Measurements on unstrained RuAl (Pm-3m) find a volume of 13.39 Å³/atom (diffraction). B2 ruthenium aluminide ((110) biaxial strain, ε = -0.5%) was studied in PET-MAD-S 1.6 (machine-learned potential), where its volume equals 13.2 Å³/atom.

Within BEEF-vdW, TaNi6Al (P4/mmm) is found to have a density of states within about 0.2 eV of the Fermi level of 0.188 states/eV per atom.